First-principles data

compound, space group, system, method, remark, result, experiment
(110)-oriented IrCoPtAl surface, P4mm, 7.8 Å slab, r²SCAN, -, magnetization M 0.63 Bohr magnetons per atom, -
Ag4BiSb3O4S4, I4mm, -, vdW-DF2, doubtful: it includes the strain energy of another functional's geometry, formation energy from the elements -0.52 eV atom⁻¹, -
Mg2Zn5STe6, R3m, "neutral vacancy on the tellurium sublattice (site 1 of 6), pure-element reservoirs, 42-atom supercell", optPBE-vdW, doubtful: it includes the strain energy of another functional's geometry, defect formation enthalpy ΔHf 2.49 eV, -
YbBr2 (ytterbium dibromide), Pbcn, -, r²SCAN, -, mean atomic volume 32.6 Å3/atom, YbBr2 (Pnnm): volume 33.46 Å³/atom (diffraction)
LaIrSiN, P4/nmm, "Pb substituting for Ir, 1 in 8", HSE06, -, substitution energy 5.33 eV, -
bridgmanite (magnesium metasilicate), -, "tantalum replacing magnesium, sublattice concentration 1/8", TM, doubtful: it includes the strain energy of another functional's geometry, substitution energy 8.31 eV, -
ScZr2InN, P4/mmm, "neutral scandium antisite on the zirconium site, 30-atom host supercell", r²SCAN, -, "near-Fermi-level density of states (DOS, window half-width ≈ 0.4 eV) 0.601 states/eV per atom", -
(100)-oriented Y3Ni2Si2 surface, Immm, 10.0 Å slab, HSE06, doubtful: it includes the strain energy of another functional's geometry, surface energy 1.55 J m-2, -
W4Os8GaSn3, I4/mmm, -, PET-OMAD-S (machine-learned potential), -, "GH 104.5 GPa; E_VRH 277.3 GPa; frequency of the highest optical mode at Γ in the computed cell 241.0 cm-1; Poisson's ratio (Hill) 0.326; longitudinal wave velocity of the polycrystalline aggregate 4.731 km s⁻¹; speed of sound (shear waves, polycrystal) 2.402 km s⁻¹", -
TiSnS3Se, -, "neutral S vacancy (site 4 of 6) in a sheet, 36-atom cell", r2SCAN+rVV10, doubtful, valence band maximum below the vacuum level 5.75 eV, -
(10-10)-oriented Hf3C2N surface, P-3m1, 8.4 Å slab, r2SCAN+SOC, -, electron work function 4.48 eV, -
(111)-oriented YGa3 surface, Pm-3m, 7.3 Å slab, WC, -, "near-Fermi-level density of states (DOS, window half-width ≈ 0.2 eV) 0.611 states/eV per atom", -
CaLa2P, -, "thin (11-20)-oriented layer, slab thickness of about 8 Å, indexed in the ordered cell, Ca atoms nearest the surface replaced with Mg", PBEsol, -, electron work function 2.81 eV, -
TiSnPtS6, R3, "2D slab, 3-layer stack", r2SCAN+rVV10, "doubtful: the cells may differ in a second way, such as a distortion that only some of them made, so their differences needn't come from the stated change", conduction band minimum below the vacuum level 5.69 eV, -
rutile vanadium(IV) oxide, -, "silver replacing vanadium, sublattice concentration 1/8", HSE06, doubtful: it includes the strain energy of another functional's geometry, substitution energy 7.21 eV, -
BaSrGeO4, P2_1/m, "neutral barium self-interstitial, 28-atom host supercell", HSE06, -, theoretical largest energy gap near the Fermi level 3.801 eV; theoretical gap between the highest occupied and lowest unoccupied levels 3.801 eV, -